compound & symmetry & case & measured & functional & result \\
\hline
CaCuBi & Pnma & - & - & DFT-HSE06 & calculated band gap 0.00 eV \\
Sc$_2$InSe & P6$_3$/mmc & - & - & DFT-HSE06 & energy of formation -1.12 eV/atom \\
Al$_3$N$_2$As & I$\bar{4}$m2 & +1.5% biaxial (001) strain at constant perpendicular cell length & - & DFT-r2SCAN & mean distance to the nearest neighbour 2.042 Å; shortest distance from As to its first shell of neighbours 2.358 Å; longest distance from As to its first shell of neighbours 2.358 Å \\
ZrTa$_7$ & P4/mmm & - & - & DFT-r2SCAN & volume 18.6 Å³/atom \\
Sc2Ga2SnO8 & C2/m & - & - & DFT-r2SCAN & energy of formation -2.63 eV/atom \\
MgZn$_3$SeTe$_3$ & R3m & fixed MgCd$_3$SeTe$_3$ cell & - & B1WC & calculated band gap 1.64 eV \\
MoVGaC & P$\bar{3}$m1 & - & - & DFT-HSE06 & density of states within about 0.2 eV of the Fermi level 0.316 states/eV per atom \\
Rb$_2$MgIBr$_3$ & Immm & at 1.5 GPa & - & SCAN0 & onset of strong absorption (10 per μm) 6.814 eV; reflectance at 589 nm 6.821 %; refractive index at 589 nm 1.707; extinction coefficient at 589 nm 0.000; refractive index at 193 nm 2.066; extinction coefficient at 193 nm 0.120 \\
CdBi2O6 & P-31m & - & CdBi2O6 (P321): volume = 13.93 Å³/atom (diffraction) & DFT-PBEsol & volume 14.1 Å³/atom \\
germanium(II) bromide (GeBr$_2$) & P6$_3$mc & - & - & rev-vdW-DF2 & mean electron mass 0.36 m_e \\
Ti$_6$Ge$_2$Pt & P$\bar{6}$2m & - & - & PET-MAD-S 1.6 (machine-learned potential) & volume 16.5 Å³/atom \\
Zr3S3Se2Te & Cm & - & - & HSE06+D3(BJ) & calculated smallest direct gap 0.781 eV \\